Simulation summary

compound, space group, case, theory, remark, result, experimental value
Cd3 Se3 Sn1 Te1, #38, -, DFT-LDA, -, density of states within about 0.2 eV of the Fermi energy 0.181 states/eV per atom, -
KFeO3, R-3, -, MACE-MPA-0+D3(BJ) (machine-learned potential), -, V/N 14.3 Å^3/atom, -
ordered MgTiIrIn0.5Al0.5, #115, -, HSE, -, V/N 15.6 Å^3/atom, -
Be1 Cd2 Mg1 Te4, #156, same cell size and shape as MgBeZn2Te4, r²SCAN0, -, theoretical bandgap 3.29 eV, -
Cd2 Ge1 Se4, #121, -, r²SCAN, -, E_f -0.56 eV/atom, -
La2FePdGe4, Amm2, no spin, r²SCAN, -, V/N 20.2 Å^3/atom, -
Al1 Cs1 S2, #15, same cell size and shape as CsAlSe2, GGA-PBEsol, -, K_0 10 GPa, -
Al5 Rh2 Ti1, #8, -, HSE, -, V/N 14.8 Å^3/atom, -
γ-germanium(II) telluride, -, -, rev-vdW-DF2, -, optical transition energy (median) 1.300 eV, -
Ge1 Pt7, #225, -2% uniaxial deformation along [110], r²SCAN, -, density 19.60 g/cc; average nearest-neighbor distance ⟨d_NN⟩ 2.731 Å; d_min(Ge–first shell) 2.731 Å; maximum first-shell bond length around germanium 2.813 Å; average lateral strain 0.800 %, -
magnesium monosulfide, #186, -, DFT-LDA, -, electron band mass 0.23 m_e, -
Cu1 Fe2 Nb3, #123, same cell size and shape as Hf3Fe2Cu, GGA-PBEsol, -, magnetization M 0.33 μ_B/atom, -
Cs1 F5 Pb2, #139, -, GGA-PBEsol, -, theoretical lowest direct band-gap energy E_dir 3.573 eV, -
Ba2 O9 Sr1 Ti3, #38, -, GGA-PBEsol, -, length of lattice vector a 3.935 Å; b 16.84 Å; c-axis length 5.638 Å; density 5.778 g/cc; average nearest-neighbor distance ⟨d_NN⟩ 2.062 Å; d_min(Ba–first shell) 2.749 Å, -
RbPaF6, Cmme, -, r²SCAN, doubtful, hole conductivity effective mass (directional harmonic mean) 5.403 m_e, -
Gd2HfN2S2, I4/mmm, -, HSE, -, maximum local spin moment 6.865 Bohr magnetons, -
As3 Be4 K1, #123, -, AM05, -, electron band mass 0.40 m_e, -
FeZnZr2O6, R3, -, r²SCAN, -, magnetization M 0.40 μ_B/atom, -
Ge1 Hf1 Pt1, #62, +1% (010) biaxial strain, optB88-vdW, -, theoretical bandgap 0.00 eV, -
Cd1 Pb1 S4 Tl2, #121, -, MACE-MPA-0 (machine-learned potential), without LO-TO splitting, top zone-centre optical mode 303 cm^-1, -
Al2 Fe1 Ir2 Mn1 Ta2, #115, -, DFT-LDA, -, K_0 262 GPa, -
niobium(IV) selenide, #194, -, rev-vdW-DF2, -, V/N 21.4 Å^3/atom, NbSe2 (P-6m2): volume 21.56 Å³/atom (diffraction)
Nb1 Pt4 Se8 Te2, #156, "under biaxial strain of +2.4% in the (0001) plane, other dimensions fixed", rVV10, -, density of states within about 0.4 eV of the Fermi energy 0.415 states/eV per atom; energy relative to the unstrained structure 14.23 meV/atom; average in-plane stress (σ_xx + σ_yy)/2 (tensile > 0) 3.851 GPa, -
LuPt5, P6/mmm, -, SCAN, -, theoretical bandgap 0.00 eV, -